Computed values

When Er2Mg11Si (P4/nmm) is calculated with r²SCAN, the shear modulus of elasticity is 21 GPa and the Young modulus is 56 GPa.
When In2MoO6 (P321) is calculated with r²SCAN, the shear modulus of elasticity is 59 GPa and the Young modulus is 159 GPa.
When sodium magnesium phosphate (NaMgPO4) (Pnma) is calculated with r²SCAN, the shear modulus of elasticity is 51 GPa and the Young modulus is 131 GPa.
We ran r²SCAN on PrZr2Ir2 (I4/mmm) and found that its shear modulus of elasticity is 35 GPa and its Young modulus is 97 GPa.
When LiTa4B5 (Cmcm) is calculated with r²SCAN, the shear modulus of elasticity is 154 GPa and the Young modulus is 376 GPa.
We ran r²SCAN on Mg3Pt5B (Pmc2_1) and found that its shear modulus of elasticity is 57 GPa and its Young modulus is 154 GPa.
When NaOH·H2O (P21/c) is calculated with r²SCAN, the shear modulus of elasticity is 10 GPa and the Young modulus is 27 GPa.
We ran r2SCAN+rVV10 on Pt2AgCd (R-3m) and found that its shear modulus of elasticity is 53 GPa and its Young modulus is 144 GPa.
We ran r2SCAN+U on LiAlCr2V2O8 (Cmc2_1) and found that its shear modulus of elasticity is 81 GPa and its Young modulus is 213 GPa.
We ran r²SCAN on Yb2ScTaO6 (P2_1/c) and found that its shear modulus of elasticity is 89 GPa and its Young modulus is 228 GPa.
We ran r²SCAN on Au2Al3Si (Pn-3m) and found that its shear modulus of elasticity is 44 GPa and its Young modulus is 117 GPa.
We ran r2SCAN+rVV10 on Cu2ZnGeTeS3 (Cm) and found that its shear modulus of elasticity is 33 GPa and its Young modulus is 87 GPa.
We ran r2SCAN+rVV10 on HfPd2Hg (P4/nmm) and found that its shear modulus of elasticity is 39 GPa and its Young modulus is 107 GPa.
We ran r²SCAN on CsLuAu2Sb2 (P6_3/mmc) and found that its shear modulus of elasticity is 21 GPa and its Young modulus is 54 GPa.
When Ca3CdO4 (I4/mmm) is calculated with r2SCAN+rVV10, the shear modulus of elasticity is 77 GPa and the Young modulus is 191 GPa.
We ran r²SCAN on disilicon dinitride oxide (Si2ON2) (Ima2) and found that its shear modulus of elasticity is 104 GPa and its Young modulus is 255 GPa. In the lab, Si2ON2 (Cmc21) shows a shear modulus of 90.6 GPa (polycrystal, 100% dense, ultrasonic pulse-echo overlap and resonance) and a Young's modulus of 222 GPa (ceramic, hot pressed with 5 wt% MgO, 99% dense).
We ran LDA on Sc6Ta2C7 (Fm-3m) and found that its shear modulus of elasticity is 143 GPa and its Young modulus is 346 GPa.
When Ca3CuAsSe2 (P63/mmc) is calculated with r2SCAN+rVV10, the shear modulus of elasticity is 43 GPa and the Young modulus is 104 GPa.
We ran PBEsol on Ti3BO (Pmn2_1) and found that its shear modulus of elasticity is 128 GPa and its Young modulus is 314 GPa.
When Hf3NiPt2 (Pnma) is calculated with r²SCAN, the shear modulus of elasticity is 50 GPa and the Young modulus is 137 GPa.
We ran r²SCAN on In2SeS2 (P-3m1) and found that its shear modulus of elasticity is 13 GPa and its Young modulus is 32 GPa.
When Na2Ag3MgTe4 (P-3m1) is calculated with r²SCAN, the shear modulus of elasticity is 9 GPa and the Young modulus is 26 GPa.
We ran r2SCAN+rVV10 on Cs2AgBiSe3 (P213) and found that its shear modulus of elasticity is 6 GPa and its Young modulus is 16 GPa.
When SrAg2Si2 (I4/mmm) is calculated with r2SCAN+rVV10, the shear modulus of elasticity is 49 GPa and the Young modulus is 122 GPa.
We ran r²SCAN on CrCo7As24 (R-3) and found that its shear modulus of elasticity is 89 GPa and its Young modulus is 214 GPa.
We ran r²SCAN on Ba35PdO36 (Amm2) and found that its shear modulus of elasticity is 28 GPa and its Young modulus is 74 GPa.
When Nd2Ir2O7 (Fd-3m) is calculated with r²SCAN, the shear modulus of elasticity is 83 GPa and the Young modulus is 220 GPa.
When Hf3Pb2C2 (P-6m2) is calculated with r²SCAN, the shear modulus of elasticity is 51 GPa and the Young modulus is 132 GPa.
We ran r²SCAN on LiPtAl2 (Fm-3m) and found that its shear modulus of elasticity is 69 GPa and its Young modulus is 177 GPa.
When RaTa2Se4 (Pbcm) is calculated with r2SCAN+rVV10, the shear modulus of elasticity is 34 GPa and the Young modulus is 88 GPa.
When GeSiSb2As2 (Pbam) is calculated with r²SCAN, the shear modulus of elasticity is 14 GPa and the Young modulus is 34 GPa.
We ran r2SCAN+rVV10 on Sr2IrSi (R3m) and found that its shear modulus of elasticity is 11 GPa and its Young modulus is 30 GPa.